crystal & space group & system & functional & remark & volume [Å³ per atom] & lab value \\
\hline
In$_2$Au$_4$BiSb & Amm2 & 1/1 SL & r2SCAN & - & 22 & - \\
Nb$_2$IrPtSi$_2$ & Pmc2$_1$ & 1/1 SL & HSE12 & - & 15 & - \\
MgCo$_2$Zn$_3$SnSi & P3m1 & 1/1 SL & r2SCAN & - & 15 & - \\
Ca$_2$Pb$_2$AsP & P4mm & - & mBEEF & - & 28 & - \\
Zr4TeSSe6 & Pm & - & r2SCAN+D3(BJ) & - & 26 & - \\
LiCaCl$_3$ & R3c & - & HSE06 & - & 24 & - \\
Fe$_2$Ni$_5$Pd$_5$ & Pmmm & 1/1 SL & r2SCAN & - & 13 & - \\
BaSrS$_6$ & Pc & 2/2 SL & PBEsol & - & 25 & - \\
TaNi3 & Pmmn & - & PBEsol & - & 12 & volume = 12.34 Å³/atom (diffraction) \\
TiNbC & P$\bar{3}$m1 & 4/4 SL & MACE-MPA-0 (machine-learned potential) & - & 14 & - \\
AgAuAl$_2$S$_4$ & P3m1 & 2/2 SL & r2SCAN & - & 18 & - \\
Ni2BiSb & Amm2 & - & r2SCAN & - & 18 & - \\
hcp Y & - & - & r2SCAN & - & 34 & volume = 33.18 Å³/atom (diffraction) \\
Mn3Fe3Co2 & Pmm2 & 1 + 1 superlattice & MEAM (force field) & - & 12 & - \\
ZnGeP$_2$ & R3m & - & r2SCAN & - & 20 & ZnGeP2 (I-42d): volume = 20.05 Å³/atom (diffraction) \\
ScSe & P63/mmc & - & PET-MAD-S 1.6 (machine-learned potential) & - & 20 & ScSe (Fm-3m): volume = 20.09 Å³/atom (diffraction) \\
InAl2GaAs2Sb2 & P1 & - & PBEsol & - & 27 & - \\
SrMg2AsP & Cmmm & 1 + 1 superlattice & PET-MAD-S 1.6 (machine-learned potential) & - & 23 & - \\
Heusler FeCo$_2$Ge & - & - & HSE06 & - & 12 & - \\
Bi2TaVO8 & P2/c & 2 + 2 superlattice & HSE06 & - & 15 & - \\
Ti$_4$PdCu & Cmmm & - & PBEsol & - & 15 & - \\
Cu$_{3}$K$_{2}$RbP$_{2}$ & R$\bar{3}$m & - & r2SCAN & - & 24 & - \\
HfPdRuCu & P4/mmm & 1/1 SL & PBEsol & - & 15 & - \\
NiIn2 & I4/mcm & - & vdW-DF3-opt1 & - & 18 & - \\
Pb3SnO & Pm-3m & - & PBEsol & - & 25 & - \\
AgGa$_3$As$_2$Se$_2$ & P$\bar{4}$m2 & - & PBEsol & - & 24 & - \\
ZrNbAl & P4/nmm & - & SG4 & - & 19 & - \\
Ti$_2$TaWMo$_2$Co$_2$ & Pmm2 & 1/1 SL & r2SCAN & doubtful & 15 & - \\
La2TaNbO8 & Cm & 2 + 2 superlattice & MACE-MPA-0 (machine-learned potential) & - & 14 & - \\
Sr$_4$CaCdN$_2$Bi$_2$ & P4/mmm & 2/2 SL & r2SCAN & - & 26 & - \\
Ti$_4$WRu$_3$ & P4/mmm & - & HISS+SOC & - & 15 & - \\
HfRh2As2 & P-3m1 & - & PBEsol & - & 17 & - \\